{"formula": "TiTaNb2Co8", "sg": "P-4m2, no. 115", "case": "neutral Ta-on-Nb antisite (Ta_Nb), relative to the pure elements, supercell of 24 atoms", "xc": "DFT (PBEsol)", "energy of formation [eV]": -0.20}
{"formula": "Mg3MnO4", "sg": "I4/mmm", "xc": "SevenNet-0 (machine-learned potential)", "remark": "not the ground state", "B0 [GPa]": 136}
{"formula": "BaLaCuS2Se", "sg": "Cmcm, no. 63", "case": "Cl substitutional on Se (Cl_Se), sublattice concentration 1/6", "xc": "HSE06 hybrid DFT", "theoretical maximum gap around the Fermi energy [eV]": 2.099, "theoretical energy gap between occupied and unoccupied states [eV]": 0.000}
{"formula": "Pb3O4", "sg": "P42/mbc", "xc": "HSE06 hybrid DFT", "theoretical maximum gap around the Fermi energy [eV]": 2.096, "theoretical energy gap between occupied and unoccupied states [eV]": 2.096, "experiment": "band gap = 2.1 eV (powder, optical)"}
{"formula": "CrTiCN", "sg": "P-1, no. 2", "case": "neutral Cr vacancy (V_Cr) (next to 4 C and 2 N), 32-atom host supercell", "xc": "r2SCAN-L", "near-Fermi-level density of states (DOS, window half-width ≈ 0.4 eV) [states/eV per atom]": 0.292, "spin polarization near EF [%]": 3.60, "total magnetization of the cell [Bohr magnetons]": 1.713, "maximum local spin moment [Bohr magnetons]": 2.285}
{"formula": "MgAu5Al", "sg": "P4/mmm, no. 123", "case": "Cu substitutional on Au (Cu_Au) (12-fold site), sublattice concentration 1/20", "xc": "DFT (PBEsol)", "energy of substitution [eV]": 0.42}
{"formula": "CsRb2Au3Sb2", "sg": "C2/m, no. 12", "xc": "DFT (PBEsol)", "a [Å]": 11.14, "b-axis length [Å]": 6.455, "unit-cell edge length c [Å]": 8.188, "D_calc [g/cm3]": 7.194, "⟨dNN⟩ [Å]": 3.061, "average bond length from Sb to its 3 closest atoms [Å]": 2.659}
{"formula": "Zr6GaBi2", "sg": "P-62m, no. 189", "case": "(10-10) surface plane, t_film = 13.3 Å", "xc": "HSE06 hybrid DFT", "theoretical band gap [eV]": 0.00}
{"formula": "MgZn2S2Se", "sg": "Imm2, no. 44", "case": "(1 0 0) surface plane, t_film = 5.8 Å", "xc": "DFT (PBEsol)", "ionisation energy [eV]": 5.80}
{"formula": "Ca3Ni7Zn2", "sg": "C2/m", "xc": "optPBE-vdW", "near-Fermi-level density of states (DOS, window half-width ≈ 0.4 eV) [states/eV per atom]": 0.744}
{"formula": "Ag6Cu5Al", "sg": "Amm2, no. 38", "case": "neutral B interstitial (B_i), 36-atom host supercell", "xc": "BEEF-vdW", "near-Fermi-level density of states (DOS, window half-width ≈ 0.4 eV) [states/eV per atom]": 0.299}
{"formula": "Sn3Si2CGe4", "sg": "C2", "xc": "PET-MAD-S 1.6 (machine-learned potential)", "formation energy from the elements [eV per atom]": 0.19}
{"formula": "U2SbAsSe2", "sg": "P21/m, no. 11", "xc": "DFT (PBEsol)", "shortest nearest-neighbor distance [Å]": 2.727}
{"formula": "ordered Ba0.75Sr0.25Au2AlSn", "sg": "I4mm, no. 107", "xc": "r2SCAN meta-GGA", "atomic volume [Å^3/atom]": 24.1}
{"formula": "SrMgCu2Zn2", "sg": "P-3m1, no. 164", "case": "(11-20) surface plane, t_film = 8.6 Å", "xc": "TM", "remark": "doubtful: it includes the strain energy of another functional's geometry", "surface formation energy [J/m2]": 1.17}
{"formula": "SrCu3Ge2", "sg": "C2/m, no. 12", "case": "(1 0 0) surface plane, t_film = 21.3 Å", "xc": "DFT (PBEsol)", "surface formation energy [J/m2]": 1.11}
{"formula": "V6SiC3", "sg": "P21/m, no. 11", "xc": "OFR2", "near-Fermi-level density of states (DOS, window half-width ≈ 0.4 eV) [states/eV per atom]": 0.606}
{"formula": "Ti5Nb3N8", "sg": "P-1, no. 2", "case": "Mo substitutional on Nb (Mo_Nb) (site 1 of 2), sublattice concentration 1/6", "xc": "r2SCAN meta-GGA", "near-Fermi-level density of states (DOS, window half-width ≈ 0.4 eV) [states/eV per atom]": 0.419}
{"formula": "Li2TiN2", "sg": "P-3m1, no. 164", "case": "(11-20) surface plane, t_film = 9.1 Å", "xc": "HSE06 hybrid DFT", "theoretical minimum direct band gap [eV]": 2.657}
{"formula": "In5GaTeSe5", "sg": "Cm, no. 8", "case": "sheet, 1-layer", "xc": "rVV10", "remark": "doubtful", "ionisation energy [eV]": 5.79}
{"formula": "Ba3Pt7B2", "sg": "C2/m, no. 12", "case": "C substitutional on B (C_B), sublattice concentration 1/6", "xc": "r2SCAN+SOC", "near-Fermi-level density of states (DOS, window half-width ≈ 0.4 eV) [states/eV per atom]": 0.314}
{"formula": "Ta2NbMo2S10", "sg": "Cm, no. 8", "case": "sheet, 1-layer", "xc": "r2SCAN meta-GGA", "theoretical band gap [eV]": 0.00}
{"formula": "2H-tungsten disulphide", "sg": "P63/mmc, no. 194", "case": "Ge substitutional on S (Ge_S), sublattice concentration 1/16", "xc": "DFT-LDA", "theoretical maximum gap around the Fermi energy [eV]": 0.498, "theoretical energy gap between occupied and unoccupied states [eV]": 0.000, "experiment": "undoped WS2 (P63/mmc): band gap = 1.4 eV (bulk, indirect)"}
{"formula": "TiGe", "case": "(001) film, ~9 Å thick, outermost Ti replaced by Hf", "xc": "HSE06 hybrid DFT", "near-Fermi-level density of states (DOS, window half-width ≈ 0.2 eV) [states/eV per atom]": 0.241}
{"formula": "MgVGe", "sg": "P4/nmm, no. 129", "xc": "DFT (PBEsol)", "B0 [GPa]": 97}
{"formula": "BaAgBi", "sg": "P-6m2, no. 187", "xc": "HISS", "near-Fermi-level density of states (DOS, window half-width ≈ 0.4 eV) [states/eV per atom]": 0.052}
{"formula": "SrPt4Ga2", "sg": "P42/mnm, no. 136", "case": "(0 0 1) surface plane, t_film = 6.0 Å", "xc": "r2SCAN meta-GGA", "theoretical band gap [eV]": 0.00}
{"formula": "nickel cobalt oxide", "sg": "I41/amd, no. 141", "case": "neutral Ni vacancy (V_Ni), 28-atom host supercell", "xc": "r2SCAN meta-GGA", "near-Fermi-level density of states (DOS, window half-width ≈ 0.4 eV) [states/eV per atom]": 0.347, "spin polarization near EF [%]": -64.20, "total magnetization of the cell [Bohr magnetons]": 8, "maximum local spin moment [Bohr magnetons]": 1.686}
{"formula": "Ca2BiAs", "sg": "P4/mmm, no. 123", "case": "neutral Bi self-interstitial (Bi_i), relative to the pure elements, supercell of 32 atoms", "xc": "PET-MAD-S 1.6 (machine-learned potential)", "energy of formation [eV]": 2.26}
{"formula": "ordered Cd0.5Hg0.5Te", "sg": "I-42d, no. 122", "case": "Au substitutional on Cd (Au_Cd), sublattice concentration 1/8", "xc": "HSE06 hybrid DFT", "theoretical maximum gap around the Fermi energy [eV]": 0.446, "theoretical energy gap between occupied and unoccupied states [eV]": 0.000}
{"formula": "Pt2Si", "sg": "P31m", "case": "Nb substituting for Pt (11-fold site), 1 in 18", "xc": "HSE06 hybrid DFT", "remark": "doubtful: it includes the strain energy of another functional's geometry", "energy of substitution [eV]": 0.51}
{"formula": "Ag2WSe4", "case": "sheet", "xc": "N12-SX", "theoretical maximum gap around the Fermi energy [eV]": 1.929, "theoretical energy gap between occupied and unoccupied states [eV]": 1.929}